Simulation summary

| Crystal | Symmetry | Case | Theory | Remark | Computed band gap [eV] | experimental value |
|---|---|---|---|---|---|---|
| orthorhombic osmium diboride | - | under 12 GPa | WC | - | 0.00 | OsB2 (orthorhombic, Pmmn) at ambient pressure: band gap 0 eV (metallic, no gap) |
| CdTe | P6222 | - | GW (G0W0@PBE) | - | 0.66 | CdTe (phase not stated): band gap 1.44 eV (300 K, direct; zincblende and wurtzite not distinguished) |
| h-BN-type magnesia | - | +2.25% strain along [0001], no Poisson relaxation | r²SCAN | - | 3.72 | unstrained MgO (Fm-3m): band gap 7.7 eV (direct, optical) |
| Pt2Ni3Ge2Si3 | #156 | under 6 GPa | r²SCAN | - | 0.00 | - |
| rock-salt strontium sulphide | - | - | GLLB-SC | - | 4.87 | band gap 4.1 eV (298 K) |
| FePSe3 | R-3 | -1% biaxial strain in the (0001) plane | GGA-PBEsol | doubtful | 0.00 | unstrained FePSe3 (rhombohedral, R-3): optical gap 1.3 eV |
| CuBiH4 | #65 | - | GGA-PBE | - | 0.00 | - |
| Pd2MnPt3Ni2 | #65 | - | GGA-PBEsol | - | 0.00 | - |
| TaNb5N6 | P-6 | - | GGA-PBEsol | - | 0.00 | - |
| BaSrRu2O6 | #123 | +2% uniaxial deformation along [110] | optB86b-vdW | - | 0.00 | - |
| VPtTe4 | #10 | -3% biaxial strain parallel to (001) | GGA-PBE | - | 0.00 | - |
| ordered In0.5Ga0.5S | #186 | in the unit cell of InGaSe2 | HSE06@PBE | - | 1.16 | - |
| W2S3Se | P-3m1 | - | GLLB-SC | - | 1.28 | - |
| CsNbO3 (caesium niobate) | #38 | - | GW (G0W0@PBE) | - | 5.83 | - |
| K2BiAsSnS6 | P3 | - | DFT-LDA | - | 1.30 | - |
| InAl2P3 | #44 | - | HSE06@PBE | - | 2.22 | - |